First-principles data

Formula, Space group, Case, Functional, Result, experiment
MoO₆Zr, Pmm2, "biaxial ε_∥ = -2%, (100) plane", PBEsol, lattice constant a 3.876 Å; lattice constant b 7.614 Å; lattice constant c 4.040 Å; density 3.944 g/cm³; mean distance to the nearest neighbour 1.886 Å; shortest distance from Mo to its first shell of neighbours 1.733 Å, -
ordered W₀.₂₅Mo₀.₇₅S₂, Imm2, -, PBE+D3(BJ), lattice constant a 3.150 Å; lattice constant b 24.16 Å; lattice constant c 5.456 Å; density 5.824 g/cm³; mean distance to the nearest neighbour 2.400 Å; shortest distance from Mo to its first shell of neighbours 2.399 Å, -
GeO₆Ti₂, C222, +2.4% [100] uniaxial strain, PBEsol, lattice constant a 5.795 Å; lattice constant b 9.623 Å; lattice constant c 6.100 Å; density 2.581 g/cm³; mean distance to the nearest neighbour 1.772 Å; shortest distance from Ge to its first shell of neighbours 1.744 Å, -
CsInTe3, P21/c, -, PBEsol, lattice constant a 7.908 Å; lattice constant b 13.19 Å; lattice constant c 7.839 Å; density 5.158 g/cm³; mean distance to the nearest neighbour 2.996 Å; β of the conventional cell 96.69 °, -
Bi₂SnSr, I4/mmm, +1.6% [110] uniaxial strain, PBEsol, lattice constant a 4.875 Å; lattice constant c 20.42 Å; density 8.544 g/cm³; mean distance to the nearest neighbour 3.426 Å; shortest distance from Bi to its first shell of neighbours 3.423 Å; longest distance from Bi to its first shell of neighbours 3.605 Å, -
RuS₄Ti, Cmmm, pressure: 5 GPa, PBEsol, lattice constant a 7.731 Å; lattice constant b 7.780 Å; lattice constant c 3.442 Å; density 4.446 g/cm³; mean distance to the nearest neighbour 2.301 Å; shortest distance from Ru to its first shell of neighbours 2.282 Å, -
cubic Ge₂In₂O₇, -, pressure: 6 GPa, r2SCAN, lattice constant a 9.674 Å; density 7.144 g/cm³; mean distance to the nearest neighbour 1.933 Å, -
thortveitite-type Mg₂O₇P₂, -, "biaxial ε_∥ = +0.8%, (001) plane", PBEsol, lattice constant a 6.499 Å; lattice constant b 8.369 Å; lattice constant c 4.485 Å; density 3.119 g/cm³; mean distance to the nearest neighbour 1.631 Å; shortest distance from P to its first shell of neighbours 1.531 Å, "unstrained Mg2O7P2 (monoclinic, P21/c): density 3.058 g/cm³"
KYMnO4, Pbcm, -, PBE+U, lattice constant a 12.74 Å; lattice constant b 5.445 Å; lattice constant c 5.365 Å, -
ordered Cd₀.₅Zn₀.₅O, P3m1, "biaxial ε_∥ = -1%, (0001) plane", PBEsol, lattice constant a 3.346 Å; lattice constant c 5.690 Å; density 6.314 g/cm³; mean distance to the nearest neighbour 2.013 Å; shortest distance from Cd to its first shell of neighbours 2.160 Å; longest distance from Cd to its first shell of neighbours 2.190 Å, -
MoWO6, P4mm, +2.25% biaxial strain in the (001) plane, r2SCAN, lattice constant a 5.416 Å; lattice constant c 3.935 Å; density 5.407 g/cm³; mean distance to the nearest neighbour 1.834 Å; shortest distance from O to its first shell of neighbours 1.714 Å; longest distance from O to its first shell of neighbours 1.931 Å, -
NiPt₃Te₄, R3m, -, rev-vdW-DF2, lattice constant a 3.945 Å; lattice constant c 39.80 Å; density 10.72 g/cm³; mean distance to the nearest neighbour 2.590 Å; shortest distance from Ni to its first shell of neighbours 2.509 Å; longest distance from Ni to its first shell of neighbours 2.608 Å, -
Sr3HfTiO7, I4mm, -2.4% biaxial strain in the (001) plane, r2SCAN, lattice constant a 3.922 Å; lattice constant c 20.88 Å; density 6.216 g/cm³; mean distance to the nearest neighbour 2.125 Å; shortest distance from Sr to its first shell of neighbours 2.465 Å; longest distance from Sr to its first shell of neighbours 2.878 Å, -
PtSi₈Ti₆Zr, Pm, -, r2SCAN, lattice constant a 5.019 Å; lattice constant b 3.683 Å; lattice constant c 13.12 Å; density 5.466 g/cm³; mean distance to the nearest neighbour 2.490 Å; β of the conventional cell 90.92 °, -
Co₂FeNiSi₈, P4/mmm, pressure: 4 GPa, PBEsol, lattice constant a 5.293 Å; lattice constant c 5.293 Å; density 5.118 g/cm³; mean distance to the nearest neighbour 2.284 Å, -
Ba2TiVS6, P-3m1, +0.75% biaxial strain in the (11-20) plane, LDA, lattice constant a 6.603 Å; lattice constant c 5.548 Å; density 4.513 g/cm³; mean distance to the nearest neighbour 2.534 Å; shortest distance from Ti to its first shell of neighbours 2.390 Å; longest distance from Ti to its first shell of neighbours 2.395 Å, -
S₇SeSn₃Ti, P3m1, -, r²SCAN+rVV10, lattice constant a 3.629 Å; lattice constant c 23.86 Å; density 4.316 g/cm³; mean distance to the nearest neighbour 2.549 Å, -
N₅Ti₃V₂, R-3m, pressure: 10 GPa, r2SCAN, lattice constant a 2.935 Å; lattice constant c 35.76 Å; density 5.891 g/cm³; mean distance to the nearest neighbour 2.066 Å; shortest distance from N to its first shell of neighbours 2.054 Å; longest distance from N to its first shell of neighbours 2.097 Å, -
S₃SeSnV, P2₁/m, -1.5% [001] uniaxial strain, PBE+D3(BJ), lattice constant a 6.389 Å; lattice constant b 3.481 Å; lattice constant c 10.90 Å; density 4.726 g/cm³; mean distance to the nearest neighbour 2.434 Å; shortest distance from Sn to its first shell of neighbours 2.542 Å, -
ordered Cd₀.₅Zn₀.₅Te, P3m1, -, PBEsol, lattice constant a 4.424 Å; lattice constant c 7.326 Å; density 5.790 g/cm³; mean distance to the nearest neighbour 2.681 Å, -
NSr₂, R-3m, +0.5% [0001] uniaxial strain, PBEsol, lattice constant a 3.797 Å; lattice constant c 20.77 Å; density 3.635 g/cm³; mean distance to the nearest neighbour 2.583 Å; shortest distance from N to its first shell of neighbours 2.583 Å; longest distance from N to its first shell of neighbours 2.583 Å, "unstrained NSr2 (R-3m): density 3.547 g/cm³ (X-ray); unstrained NSr2 (anti-CdCl2 type, R-3m): a = 3.857, c = 20.696 Å (neutron powder diffraction)"
O₆PbSrTiZr, P4mm, -1.5% [001] uniaxial strain, PBEsol, lattice constant a 4.005 Å; lattice constant c 8.166 Å; density 6.717 g/cm³; mean distance to the nearest neighbour 2.086 Å; shortest distance from Ti to its first shell of neighbours 1.786 Å; longest distance from Ti to its first shell of neighbours 2.069 Å, -
Cu₆Ir₃Pt, P-6m2, pressure: 4 GPa, PBEsol, lattice constant a 2.637 Å; lattice constant c 21.10 Å; density 15.07 g/cm³; mean distance to the nearest neighbour 2.550 Å; shortest distance from Cu to its first shell of neighbours 2.499 Å; longest distance from Cu to its first shell of neighbours 2.637 Å, -
MgCdSn2O6, R3, at 2.5 GPa, PBEsol, lattice constant a 5.377 Å; lattice constant c 14.29 Å; density 6.545 g/cm³; mean distance to the nearest neighbour 2.062 Å; shortest distance from O to its first shell of neighbours 2.040 Å; longest distance from O to its first shell of neighbours 2.190 Å, -
SnGeTe2, Pmn21, -, rev-vdW-DF2, lattice constant a 4.315 Å; lattice constant b 11.95 Å; lattice constant c 4.649 Å; density 6.186 g/cm³; mean distance to the nearest neighbour 2.887 Å; shortest distance from Ge to its first shell of neighbours 2.783 Å, -
Mg2CdSe2S, Cmc21, -, r2SCAN, lattice constant a 12.54 Å; lattice constant b 7.262 Å; lattice constant c 6.805 Å; density 3.761 g/cm³; mean distance to the nearest neighbour 2.504 Å, -
AgBiCl₆Cs₂, Fm-3m, pressure: 4 GPa, PBEsol, lattice constant a 10.33 Å; density 4.794 g/cm³; mean distance to the nearest neighbour 2.765 Å; mean distance from the Ag site to its 6 nearest neighbours 2.530 Å, AgBiCl6Cs2 (Fm-3m) at ambient pressure: a = 10.775 Å (powder X-ray diffraction at room temperature)
AuCsPtV₂, P2₁/c, -, PBE, lattice constant a 8.306 Å; lattice constant b 7.509 Å; lattice constant c 8.720 Å; β of the conventional cell 96.70 °, -
O₃SrTi, P4mm, -, PBE, lattice constant a 3.933 Å; lattice constant c 3.983 Å; density 4.946 g/cm³; mean distance to the nearest neighbour 2.078 Å; shortest distance from Ti to another atom 1.864 Å, O3SrTi (Pm-3m): density 5.11 g/cm³ (298 K)
Na₂O, Pnma, -, PBE, lattice constant a 6.127 Å; lattice constant b 3.755 Å; lattice constant c 7.146 Å; density 2.504 g/cm³; mean distance to the nearest neighbour 2.371 Å; shortest distance from Na to its first shell of neighbours 2.367 Å, Na2O (Fm-3m): density 2.39 g/cm³ (298 K)
HfO₄Si, Cmmm, pressure: 6 GPa, r2SCAN, lattice constant a 6.268 Å; lattice constant b 6.446 Å; lattice constant c 2.930 Å; density 7.591 g/cm³; mean distance to the nearest neighbour 1.829 Å; mean distance from the Hf site to its 6 nearest neighbours 2.037 Å, "HfO4Si (hafnon, I41/amd) at ambient pressure: density 6.97 g/cm³ (calculated from X-ray cell, synthetic)"
S₄Se₂Ti₂V, P3m1, "biaxial ε_∥ = -2%, (0001) plane", PBE+D3(BJ), lattice constant a 3.280 Å; lattice constant c 17.23 Å; density 4.476 g/cm³; mean distance to the nearest neighbour 2.404 Å; shortest distance from V to its first shell of neighbours 2.362 Å; longest distance from V to its first shell of neighbours 2.365 Å, -